Within HSE, the Ag13In2 (110) surface in P-1 (thickness t = 7.8 Å) (remark: doubtful) is found to have an electronic density of states near the Fermi level (within about 0.2 eV) of 0.336 states/eV per atom.
A neutral S vacancy (site 1 of 4) in Cd8S4SeTe3 in P1 (32-atom cell, from the pure elements) was studied in HSE (remark: doubtful: it includes the strain energy of another functional's geometry), where its formation energy equals 2.78 eV.
Within GGA-PBEsol, a Zr_V center (site 2 of 2) in V4InC2Sb in P-6m2 (substituted fraction x = 1/16) is found to have an electronic density of states near the Fermi level (within about 0.4 eV) of 0.751 states/eV per atom.
A V_Bi⁰ center (site 1 of 2) in Bi3InTe6 in Cmc21 (simulation box of 40 atoms) was studied in HSE, where its computed maximum bandgap in the neighbourhood of the Fermi energy equals 0.899 eV and its computed ε(lowest unoccupied) − ε(highest occupied) equals 0.000 eV.
As measured, bulk GaP (phase not stated) has a band gap of 2.26 eV (indirect, approximate). the GaP (001) surface in P42/mnm (thickness t = 5.8 Å) was studied in HSE12, where its computed VBM–CBM gap equals 1.50 eV.
An In_Pd center (13-fold site) in Zr3Pd2Zn in P4mm (substituted fraction x = 1/8) was studied in MACE-MPA-0 (machine-learned potential), where its substitutional energy equals 1.41 eV.
Within HSE, the MgSc4C2S (11-20) surface in P-6m2 (thickness t = 8.4 Å) is found to have a computed VBM–CBM gap of 0.00 eV.
Within HSE12s, the Sc5Co4Cu (110) surface in P4/mmm (thickness t = 8.7 Å) (remark: doubtful: it includes the strain energy of another functional's geometry) is found to have a γ_surf of 1.95 J m-2.
An Al_i⁰ center in InGa2AlO6 in R-3 (40-site supercell, all Δμ = 0 relative to the elemental phases) was studied in r²SCAN, where its formation energy equals 1.01 eV.
A V_P⁰ center in B8 AlP (P-rich limit, 48-atom supercell) was studied in MACE-MPA-0 (machine-learned potential), where its formation energy equals 0.95 eV.
Within HSE, a sheet of FeNb2S6 in C2/m (2 layers) is found to have a computed VBM–CBM gap of 0.00 eV.
When KCeSiS4 (P21) is measured, the band gap is 2.68 eV (powder, diffuse reflectance). KCeSiS4 in P21 was studied in PBEsol+D3(BJ), where its computed maximum bandgap in the neighbourhood of the Fermi energy equals 2.080 eV and its computed ε(lowest unoccupied) − ε(highest occupied) equals 0.000 eV.